First-principles data

Crystal  Space group  System  Method  Remark  Cell volume per atom [Å³ per atom]  expt.
orthorhombic tridymite (SiO2)  C2221  -1.2% biaxial strain in the (001) plane  PBE  -  15.4  unstrained SiO2 (C2221): volume = 15.08 Å³/atom (diffraction)
TaV  Cmmm  -  MACE-MPA-0 (machine-learned potential)  -  16.0  -
ZrSe2  P42/nmc  -  PBEsol  -  23.3  -
TaScO4  Cmc21  -  MACE-MPA-0+D3(BJ) (machine-learned potential)  -  12.8  -
NbBiAlLiO6  Pm  -  CHGNet 0.3.0 (machine-learned potential)  doubtful: it relaxed to a cell whose proportions differ from the given one's by over 8%  12.7  -
epsilon-FeSi  -  at 16 GPa  PBE  -  10.3  -
GaBa2PO6  Pmm2  -  PBE  -  14.0  -
GaAlSb2  Cm  -  PBE  -  23.9  -
SnSi5C4Ge2  P3m1  +1.5% biaxial strain in the (10-10) plane  PET-MAD-S 1.6 (machine-learned potential)  -  14.6  -
AsF5  I4/m  -  r2SCAN+D4  -  12.6  AsF5 (P63/mmc): volume = 15.42 Å³/atom (diffraction)
NiHf3Si4  Pm  -  MACE-MPA-0 (machine-learned potential)  -  16.1  -
Ga2InBiO6  R3  -  PBE+D3  -  12.4  -
GeSi2  P-3m1  -  PET-MAD-S 1.6 (machine-learned potential)  -  21.0  -
Pd2Au  Cmcm  at 8 GPa  PET-MAD-S 1.6 (machine-learned potential)  -  15.1  -
wurtzite GaSb  -  -  PBEsol  -  28.5  -
VZr2N3  C2/m  +2% biaxial strain in the (001) plane  PBEsol  -  11.3  -
Li2TaNbO6  R3  +2% biaxial strain in the (0001) plane  SevenNet-l3i5+D3(BJ) (machine-learned potential)  -  11.0  -
TlS  I4/mcm  -  PET-OMAD-S (machine-learned potential)  -  23.6  -
SmHfSi  I4/mmm  at 3 GPa  PBE  -  22.9  -
Co9NbTa2  P-3m1  -1.5% uniaxial strain along [11-20]  PET-OMat-S (machine-learned potential)  -  12.0  -
SnSi2C3  I-4m2  -  SCAN  -  12.0  -
Al8V4Y  I4/mmm  -  PBE  -  16.6  -
PbH2  Pnma  -  PW91  -  17.9  -
Zn2Ta  Cmmm  -  PBEsol  -  15.0  -
Ga7Ni2Ca3  R-3m  -  PBE  -  18.6  -
MgZnO2  P-6m2  -  revPBE+D3(BJ)  -  11.4  -
Pb2SrIrO6  Fm-3m  -  PBEsol  -  15.0  -
elpasolite LaNaCs2Cl6  -  -  PET-MAD-S 1.6 (machine-learned potential)  -  33.1  -
TiSi2TaC4  P3m1  -1.5% uniaxial strain along [0001]  PBE  -  12.1  -
Ca3PbF8  Cmmm  -3% biaxial strain in the (001) plane  PBEsol  -  13.9  -
Ga2B3N3As2  Cm  -  MACE-MPA-0 (machine-learned potential)  -  11.3  -
Ge3Si3N8  P-6  -1% biaxial strain in the (0001) plane  PET-OMat-S (machine-learned potential)  -  11.4  -